First-principles data

[an optimally tuned hybrid (PBE-based)] Ba2CdAs2 (Cmc21): tuned fraction of short-range exact exchange = 25.2 %, spread Ω of the Wannier function used in the optimal tuning = 4.13 Å²
[HSE06 hybrid DFT] Mn3Zn2O8 (P6_3mc, no. 186): formation energy per atom = -1.63 eV per atom
[r2SCAN+rVV10] Au2GeSe2S (Cmc2_1, no. 36), (310) surface plane (remark: perhaps lowered by a distortion): surface energy σ = 0.25 J m-2
[r2SCAN meta-GGA] AlZnLa (C2/m, no. 12): formation energy per atom = -0.48 eV per atom
[r2SCAN+rVV10] Bi12Ir4Sr (Im-3, no. 204): formation energy per atom = -0.17 eV per atom
[r2SCAN+D4] GaSiTe (R-3m, no. 166): average volume per atom = 26.7 Å^3/atom
[r2SCAN meta-GGA] SrGe2O5 (Cmce), neutral O vacancy: total magnetic moment change ΔM upon vacancy formation = 0.00 μB
[r2SCAN meta-GGA] Cd2Au4Sr (I4/mmm, no. 139): surface energy γ of the lowest-energy face in its most stable termination = 0.68 J m-2, Φ (lowest-energy face, lowest-energy termination) = 4.39 eV
[r2SCANh] Sr16SnGe15O48 (Fm-3m): formation energy per atom = -2.45 eV per atom
[r2SCAN meta-GGA] InGeO2 (R-3m, no. 166): B0 = 122 GPa
[r2SCANh] MgNa4Si2Se6 (C2, no. 5): computed energy gap = 3.88 eV [experiment: band gap = 2.85 eV (UV-vis-NIR diffuse reflectance)]
[r2SCAN meta-GGA] SnLa3 (Pm-3m, no. 221): crystal density = 6.92 g/cm³, decomposition energy (negative if stable) = -2 meV atom⁻¹, cohesion energy = 4.32 eV per atom, N(EF) = 1.25 per eV per atom
[r2SCAN+rVV10] SnZnCuAgSe4 (I-4, no. 82): B0 = 62 GPa
[r2SCAN meta-GGA] MoCu2O4 (Fddd, no. 70), (001) surface plane: ionisation energy = 5.48 eV
[r2SCAN meta-GGA] Al6PdSr (P4/mmm, no. 123), (102) surface plane (remark: on (102), next to Al and Sr): dissociation barrier of adsorbed H2 (r2SCAN) = 0.31 eV, dissociative adsorption barrier of gas-phase H2 (r2SCAN) = 0.22 eV, H2 dissociated-state energy with the fragments next to each other (r2SCAN meta-GGA) = -0.66 eV, DFT-r2SCAN transition-state energy for bond cleavage in H2 = 0.22 eV
[a search for surface states (r2SCAN)] Ti2Ba3O7 (I4/mmm, no. 139): computed extent of unoccupied surface states into the band gap = 0.05 eV, computed extent of occupied surface states into the band gap = 0.00 eV, computed energy range of the band gap covered by surface states = 0.05 eV
[r2SCAN+rVV10] GeSb4Se4 (P-3m1, no. 164): formation energy per atom = -0.18 eV per atom
[a search for hops corrected in HSE06 (with a learned potential, which alone relaxed some or all structures)] hafnium(IV) silicate (HfSiO4) (I4_1/amd, no. 141), ion: Cu, by: interstitial, directions: 1: lowest barrier to long-range interstitial Cu migration with the HSE06 hybrid functional = 0.019 eV
[r2SCAN meta-GGA] tristrontium tungstate (Sr3WO6) (P2_1/c, no. 14), (11-3) surface plane: ionisation energy = 5.24 eV
[r2SCAN meta-GGA] Ta6W3Mo (P21/m), (10-2) surface: work function φ = 4.81 eV
[r2SCAN meta-GGA] Mg3ZnS4 (I-42m): formation energy per atom = -1.48 eV per atom
[r2SCAN meta-GGA] Pd13Cr3 (Amm2, no. 38), (111) surface plane: r2SCAN molecular adsorption energy of H2S = -0.77 eV
[r2SCAN+rVV10, averaged at 300 K] strontium zirconium trioxide (SrZrO3) (Pnma, no. 62): average hole effective mass = 4.12 m_0
[r2SCAN meta-GGA] Co15B16As (Cm, no. 8): formation energy per atom = -0.11 eV per atom